Simulation summary

[a learned potential, at 300 K with vibrations, on a structure that the potential relaxed and DFT didn't] Y2Cu2In (P4/mbm, No. 127): V(300 K) from an ML potential including phonons = 21.09 Å^3/atom
[a learned potential, at 300 K with vibrations, on a structure that the potential relaxed and DFT didn't] NaPdSn (Pnma, No. 62): V(300 K) from an ML potential including phonons = 21.44 Å^3/atom
[a learned potential, at 300 K with vibrations, on a structure that the potential relaxed and DFT didn't] Zr3Nb2AlSn3 (P63/mcm, No. 193): V(300 K) from an ML potential including phonons = 19.98 Å^3/atom
[a learned potential, at 300 K with vibrations, on a structure that the potential relaxed and DFT didn't] MgPd6PbB (P4/nmm): V(300 K) from an ML potential including phonons = 14.99 Å^3/atom
[a learned potential, at 300 K with vibrations, on a structure that the potential relaxed and DFT didn't] Nb5Co3B10 (C2/m, No. 12): V(300 K) from an ML potential including phonons = 9.47 Å^3/atom
[a learned potential, at 300 K with vibrations, on a structure that the potential relaxed and DFT didn't] CaCd3Ge4P8 (P-4, No. 81): V(300 K) from an ML potential including phonons = 22.92 Å^3/atom
[a learned potential, at 300 K with vibrations, on a structure that the potential relaxed and DFT didn't] BaTb2MgO5 (Immm): V(300 K) from an ML potential including phonons = 14.00 Å^3/atom
[a learned potential, at 300 K with vibrations, on a structure that the potential relaxed and DFT didn't] Tb3Pd4In (Im-3m): V(300 K) from an ML potential including phonons = 20.27 Å^3/atom
[a learned potential, at 300 K with vibrations, on a structure that the potential relaxed and DFT didn't] Ni3MnO4 (R-3m, No. 166): V(300 K) from an ML potential including phonons = 9.56 Å^3/atom
[a learned potential, at 300 K with vibrations, on a structure that the potential relaxed and DFT didn't] CaGeN2 (Pna21, No. 33): V(300 K) from an ML potential including phonons = 13.52 Å^3/atom
[a learned potential, at 300 K with vibrations, on a structure that the potential relaxed and DFT didn't] Mo2CoGa2B2 (Cmmm, No. 65): V(300 K) from an ML potential including phonons = 11.51 Å^3/atom
[a learned potential, at 300 K with vibrations, on a structure that the potential relaxed and DFT didn't] Rb5AgSb2 (R-3m, No. 166): V(300 K) from an ML potential including phonons = 41.47 Å^3/atom
[a learned potential, at 300 K with vibrations, on a structure that the potential relaxed and DFT didn't] ZrMoP (P-62m, No. 189): V(300 K) from an ML potential including phonons = 15.83 Å^3/atom
[a learned potential, at 300 K with vibrations, on a structure that the potential relaxed and DFT didn't] DyZnSn (P63/mmc, No. 194): V(300 K) from an ML potential including phonons = 22.95 Å^3/atom
[a learned potential, at 300 K with vibrations, on a structure that the potential relaxed and DFT didn't] HoHg (Pm-3m, No. 221): V(300 K) from an ML potential including phonons = 24.51 Å^3/atom; vs measured: volume 24.51 Å³/atom (diffraction)
[a learned potential, at 300 K with vibrations, on a structure that the potential relaxed and DFT didn't] NaYCu2O4 (P4/mmm): V(300 K) from an ML potential including phonons = 11.64 Å^3/atom
[a learned potential, at 300 K with vibrations, on a structure that the potential relaxed and DFT didn't] Lu3Nb2C5 (R-3m, No. 166): V(300 K) from an ML potential including phonons = 12.98 Å^3/atom
[a learned potential, at 300 K with vibrations, on a structure that the potential relaxed and DFT didn't] Y2Ag2Sn (P4/mbm, No. 127): V(300 K) from an ML potential including phonons = 23.47 Å^3/atom
[a learned potential, at 300 K with vibrations, on a structure that the potential relaxed and DFT didn't] ScPdSn (P-62c): V(300 K) from an ML potential including phonons = 19.18 Å^3/atom
[a learned potential, at 300 K with vibrations, on a structure that the potential relaxed and DFT didn't] ReIrSi2 (P21, No. 4): V(300 K) from an ML potential including phonons = 13.61 Å^3/atom
[a learned potential, at 300 K with vibrations, on a structure that the potential relaxed and DFT didn't] Na2MnTeO6 (R3, No. 146): V(300 K) from an ML potential including phonons = 12.02 Å^3/atom
[a learned potential, at 300 K with vibrations, on a structure that the potential relaxed and DFT didn't] NaHoIn6 (Fm-3m, No. 225): V(300 K) from an ML potential including phonons = 24.42 Å^3/atom
[a learned potential, at 300 K with vibrations, on a structure that the potential relaxed and DFT didn't] CoAs (Pnma, No. 62): V(300 K) from an ML potential including phonons = 13.29 Å^3/atom; vs measured: volume 13.52 Å³/atom (diffraction)
[a learned potential, at 300 K with vibrations, on a structure that the potential relaxed and DFT didn't] Cu2In3Pb (Pmma, No. 51): V(300 K) from an ML potential including phonons = 21.87 Å^3/atom
[a learned potential, at 300 K with vibrations, on a structure that the potential relaxed and DFT didn't] V3P (Pm-3n, No. 223): V(300 K) from an ML potential including phonons = 12.38 Å^3/atom
[a learned potential, at 300 K with vibrations, on a structure that the potential relaxed and DFT didn't] NaBF4 (P6222, No. 180): V(300 K) from an ML potential including phonons = 14.05 Å^3/atom; vs measured: NaBF4 (Cmcm): volume 12.11 Å³/atom (diffraction)
[a learned potential, at 300 K with vibrations, on a structure that the potential relaxed and DFT didn't] BaCd4As12 (Im-3, No. 204): V(300 K) from an ML potential including phonons = 23.60 Å^3/atom
[a learned potential, at 300 K with vibrations, on a structure that the potential relaxed and DFT didn't] NdGdO3 (P3m1, No. 156): V(300 K) from an ML potential including phonons = 14.62 Å^3/atom
[a learned potential, at 300 K with vibrations, on a structure that the potential relaxed and DFT didn't] cubic CaF2: V(300 K) from an ML potential including phonons = 13.60 Å^3/atom; vs measured: volume 13.58 Å³/atom (diffraction)
[a learned potential, at 300 K with vibrations, on a structure that the potential relaxed and DFT didn't] Zr5CoPb3 (P63/mcm): V(300 K) from an ML potential including phonons = 21.38 Å^3/atom
[a learned potential, at 300 K with vibrations, on a structure that the potential relaxed and DFT didn't] DyRh2In (Fm-3m, No. 225): V(300 K) from an ML potential including phonons = 17.76 Å^3/atom
[a learned potential, at 300 K with vibrations, on a structure that the potential relaxed and DFT didn't] MgIr2Ga (Fm-3m): V(300 K) from an ML potential including phonons = 14.06 Å^3/atom